DFT results

[PET-MAD-S 1.6 (machine-learned potential)] Al7As3Sb4 (R3): volume = 26.5 Å³ per atom
[DFT (PBEsol)] Mg2Ni2Ga3 (C2/m): volume = 15.2 Å³ per atom
[SOGGA] La2ScFeO6 (P-6m2): volume = 17.7 Å³ per atom
[HSE06 hybrid DFT] Ta3O8 (Pmma): volume = 13.4 Å³ per atom [measured: volume 13.02 Å³/atom (diffraction)]
[DFT (PBEsol)] FePt3Ni2 (P-1), P-1 order: volume = 13.1 Å³ per atom
[r2SCAN meta-GGA] Pb2MgCdSn2Se6 (C2), (010)-plane biaxial strain: -0.5%: volume = 26.2 Å³ per atom
[BLYP] NaInHfF6 (P312), +2% biaxial strain in the (10-10) plane: volume = 20.3 Å³ per atom
[DFT-LDA] CuCo2Al3 (I4/mmm): volume = 11.5 Å³ per atom
[PET-OMAD-S (machine-learned potential)] LiNaPb2Cl6 (R3), R3 ordered phase, 100% dissimilar pairs: volume = 26.3 Å³ per atom
[MACE-MPA-0 (machine-learned potential)] Ba3Sr3Ir3Al2Ga (Cm), [010] axis strained uniaxially by -0.8%: volume = 35.3 Å³ per atom
[PET-OMat-S (machine-learned potential)] NiRhF6 (P312): volume = 12.0 Å³ per atom
[r2SCAN meta-GGA] Mg4SeSTe2 (P1): volume = 28.7 Å³ per atom
[BEEF-vdW] Ru3Ni2Cu (P4mm): volume = 12.9 Å³ per atom
[PET-OMAD-S (machine-learned potential)] AuCu2Al (P4/mmm): volume = 13.5 Å³ per atom
[SevenNet-l3i5 (machine-learned potential)] MnNi6 (C2/m): volume = 10.8 Å³ per atom
[MS1] W (tungsten) (Pm-3n), [110] axis strained uniaxially by -1%: volume = 15.9 Å³ per atom [measured: unstrained W (Pm-3n): volume 16.42 Å³/atom (diffraction)]